[r2SCANh] LiHg2TlS4 (I-42m, No. 121): computed minimum direct energy gap = 1.320 eV
[B3PW91] hemusite (Cu6SnMoS8), +3.6% [110]/[001] shear strain: computed minimum direct energy gap = 2.092 eV
[DFT (PBEsol)] ordered Sn0.2Ge0.8Te (Cm, No. 8): computed minimum direct energy gap = 0.319 eV
[r2SCAN-L] Pb2Sn3O8 (C2/m, No. 12), same cell size and shape as Ca2Sn3O8: computed minimum direct energy gap = 2.408 eV
[PBEsol0] orthorhombic FeSi2, biaxially strained by +3% in the (100) plane: computed minimum direct energy gap = 2.443 eV, E_strained − E_unstrained = 33.02 meV atom⁻¹, mean in-plane normal stress in the tension-positive convention = 14.13 GPa [experiment: unstrained FeSi2 (β, Cmce): smallest direct gap = 0.87 eV (298 K, optical measurements)]
[hybrid DFT (HSE06)] CsMg2Ca2As3 (Pmmm, No. 47): computed minimum direct energy gap = 1.817 eV
[HSE12s] Cl (Pbca, No. 61), 6 GPa: computed minimum direct energy gap = 3.619 eV, m_h* (harmonic average over directions) = 1.728 m0
[DFT (LDA)] ordered PbSe0.8Te0.2 (I4/mmm, No. 139): computed minimum direct energy gap = 0.303 eV
[GW (G0W0 from r2SCAN)] MgAl2Se4 (R-3m): computed minimum direct energy gap = 2.872 eV
[hybrid DFT (HSE06)] PbAgTeF (P4/nmm): computed minimum direct energy gap = 2.191 eV
[r2SCAN+D3(BJ)] AgAuCl4 (C2/m, No. 12), [001] axis strained uniaxially by +1.5%: computed minimum direct energy gap = 0.978 eV
[HSE12s+SOC] Sr10N4SeS3 (P1, No. 1): computed minimum direct energy gap = 1.754 eV, m_h* (harmonic average over directions) = 2.021 m0
[GW (G0W0 from r2SCAN)] Ag2In2Te3S (C2, No. 5): computed minimum direct energy gap = 0.947 eV
[hybrid DFT (HSE06)] rock-salt YN, [001] axis strained uniaxially by +0.75%: computed minimum direct energy gap = 1.534 eV, E_strained − E_unstrained = 0.736 meV atom⁻¹, tension-positive uniaxial stress = 2.133 GPa [experiment: unstrained YN (Fm-3m): smallest direct gap = 1.45 eV (powder, optical absorption edge)]
[hybrid DFT (HSE06)] Mg4Sn2S3Te3 (P3m1, No. 156): computed minimum direct energy gap = 1.183 eV
[PBE0-1/3] CaAl2ZrO6 (R32, No. 155): computed minimum direct energy gap = 6.890 eV